optB88-vdW predicts that epsilon-Cu3Sn [#63] has a unit-cell parameter a of 5.581 Å, a unit cell dimension b of 49.043 Å and a c of 4.293 Å. As measured, Cu3Sn (Cmcm) has a = 5.519, b = 47.768, c = 4.332 Å (293 K, diffraction, on the paper's own axes).

PBE0 predicts that alpha-stannous selenide has a bulk modulus B of 24 GPa. Experimentally, SnSe (Pnma) has a bulk modulus of 31.1 GPa (alpha-SnSe, GeS type, orthorhombic Pnma, synchrotron powder XRD in DAC).

r²SCAN+D4 gives monoclinic sodium nickel dioxide a site-resolved spin magnetic moment of Ni of 0.83 Bohr magnetons. Experiment gives it an ordered moment of 1 μB (monoclinic Jahn-Teller distorted layered structure, powder, for Ni, neutron diffraction).

HSE06+D3 gives Al5 Co2 [#194] a net magnetization of 0.00 μ_B/atom.

vdW-DF-cx gives C15 HfV2 a net magnetization of 0.00 μ_B/atom.

DFT-HSE06 gives CaSnSiO5 [C2/c] (remark: of the electrons alone, at long wavelengths) an index of refraction (n) of 1.76 and a birefringence Δn of 0.0449. Experiment gives it a refractive index of 1.784 (malayaite, at 589 nm, single value given for biaxial mineral).

SCAN gives D019 lanthanum trialuminide a cell volume per atom of 22.2 A^3/atom.

revPBE gives CaF2 (calcium difluoride) [#225] a G (polycrystalline average) of 33.8 GPa, an E (polycrystalline average) of 87.1 GPa, an isotropic Poisson's ratio of 0.288, an elastic constant C11 of 142 GPa, an elastic constant C12 of 31.6 GPa and an elastic constant C13 of 31.6 GPa. Measurements on it find a shear modulus of 44.4 GPa (fluorite), a Young's modulus of 110 GPa (295.5 K, Hill average of single-crystal constants), a Poisson's ratio of 0.28 (single crystal, typical value), a C11 of 165.1 GPa (single crystal, 300 K) and a C12 of 46 GPa (cubic, single crystal, 298 K).